Calculated properties

Cd₃MgSeTe₃ [Cm, No. 8]
functional: AM05
volume: 32.8 Å³/atom

Ba₂As [I4/mmm, No. 139], under biaxial strain of -1.5% in the (100) plane
functional: optB88-vdW
density of states within about 0.2 eV of the Fermi level: 0.604 states/eV per atom

HfBaAs₂ [P6₃/mmc, No. 194]
functional: MS-PBEl
density of states within about 0.2 eV of the Fermi level: 0.171 states/eV per atom

zircon-type BTaO₄
functional: PET-OMAD-S (machine-learned potential)
volume: 8.8 Å³/atom
measured: volume 8.82 Å³/atom (diffraction)

CaCu [Pm-3m]
functional: HSE12s
remark: without LO-TO splitting
highest zone-center phonon frequency: 148 cm-1

GaLi₃ [Fm-3m, No. 225], fixed Li₃Au cell
functional: rMS-RPBEl
density of states within about 0.2 eV of the Fermi level: 0.385 states/eV per atom
mean Fermi velocity: 8.354 10⁵ m/s

CaNa₂GeCl₆ [R3, No. 146]
functional: DFT-PBEsol
lowest optical phonon at the zone centre (negative if imaginary): 76.98 cm⁻¹
mean electronic relative permittivity: 3.324
long-wavelength refractive index (mean over directions): 1.823
birefringence (extraordinary less ordinary index): 0.007

Rb₂CN₂ [C2/m, No. 12]
functional: DFT-HSE06
volume: 21.1 Å³/atom

Pb4GeCSn2 [R3m]
functional: rev-vdW-DF2
density of states within about 0.4 eV of the Fermi level: 0.363 states/eV per atom
shear modulus (Hill average): 9.43 GPa
Young's modulus (Hill average): 25.60 GPa
highest zone-centre vibration of the computed cell: 571.2 cm⁻¹
Poisson's ratio (Hill average): 0.358
longitudinal speed of sound in a polycrystal: 2.444 km/s

Co₂CaSi₂ [I4/mmm, No. 139]
functional: SG4
density of states within about 0.2 eV of the Fermi level: 0.424 states/eV per atom

AlTlPAs [Cc, No. 9]
functional: DFT-HSE06
density: 5.646 g/cm³
mean distance to the nearest neighbour: 2.456 Å
lattice constant a: 8.265 Å
lattice constant b: 8.264 Å
lattice constant c: 7.107 Å
β of the conventional cell: 125.2 °

CdZnMgSe₂Te [Cm, No. 8]
functional: DFT-r2SCAN
hole mass (harmonic mean over directions): 0.412 m_e
highest zone-centre vibration of the computed cell: 313.1 cm⁻¹
energy of mixing from MgZn2Se2Te and MgCd2Se2Te in the P3m1 structure: 0.453 meV/atom

HfAg₂LiNaS₄ [P-42m, No. 111], under biaxial strain of +2% in the (001) plane
functional: DFT-HSE06
calculated smallest direct gap: 3.660 eV

PtS [P42/mmc]
functional: DFT-PBEsol
volume: 18.3 Å³/atom
measured: volume 18.36 Å³/atom (diffraction)

InTlYCsI₆ [R3, No. 146]
functional: PET-OMat-S (machine-learned potential)
elastic Debye temperature: 69.84 K

Mg2CuGa3 [Pmm2]
functional: DFT-HSE06
calculated band gap: 0.00 eV

K2TlInBr4 [P2/m]
functional: r²SCAN+SOC
calculated smallest direct gap: 3.023 eV

theta-Al2O3 [C2/m], -1.5% uniaxial strain along [010], other dimensions held
functional: DFT-PBEsol
energy relative to the unstrained cell: 2.700 meV/atom
uniaxial stress, positive in tension: -6.217 GPa

TiHfGe₄ [Amm2, No. 38], under biaxial strain of -1.2% in the (001) plane
functional: DFT-PBEsol
volume: 16.3 Å³/atom

BaCuInSn2 [Imm2]
functional: DFT-HSE06
volume: 26.8 Å³/atom

VSc₃O₄Br₄ [Fmm2, No. 42], at 1.5 GPa
functional: r²SCAN+D3(BJ)-ATM
largest spin moment on one atom: 1.635 μB

GaPdO₂ [R-3m, No. 166]
functional: DFT-PBEsol
volume: 11.2 Å³/atom

Al₃In₃Sb₂As₄ [P3m1, No. 156]
functional: MACE-MPA-0 (machine-learned potential)
volume: 28.6 Å³/atom

Al₂Li₂SeS₃ [C2, No. 5]
functional: DFT-PBEsol
volume: 20.3 Å³/atom

Ga₃Sc₂YN₆ [P-3m1, No. 164]
functional: rMS-RPBEl
volume: 11.2 Å³/atom

Pb3S2Se [P-3m1]
functional: PET-OMAD-S (machine-learned potential)
shear modulus (Hill average): 24.20 GPa
Young's modulus (Hill average): 62.75 GPa
elastic constant C11: 83.13 GPa
elastic constant C12: 28.00 GPa
elastic constant C13: 43.51 GPa
elastic constant C33: 66.71 GPa

ZnAl [Cm, No. 8]
functional: DFT-r2SCAN
phonon-limited resistivity at 300 K: 4.3 μΩ cm

cubic Na3Sb [Fm-3m], +1% uniaxial strain along [001]
functional: DFT-r2SCAN
calculated smallest direct gap: 1.192 eV
measured: Na3Sb (hexagonal, Na3As type, P63/mmc): band gap 1.1 eV (n-type)

InAu₅ [P-62m, No. 189]
functional: SevenNet-0 (machine-learned potential)
remark: doubtful: it relaxed to a cell whose proportions differ from the given one's by over 8%
bulk modulus: 115 GPa

RbCdBiBr3Cl3 [P1]
functional: DFT-HSE06
elastic Debye temperature: 111.8 K

AsSeI [P21/m]
functional: rVV10
highest zone-centre vibration of the computed cell: 225.2 cm⁻¹

ZrTa3C4 [I4/mmm]
functional: DFT-HSE06
density of states within about 0.2 eV of the Fermi level: 0.255 states/eV per atom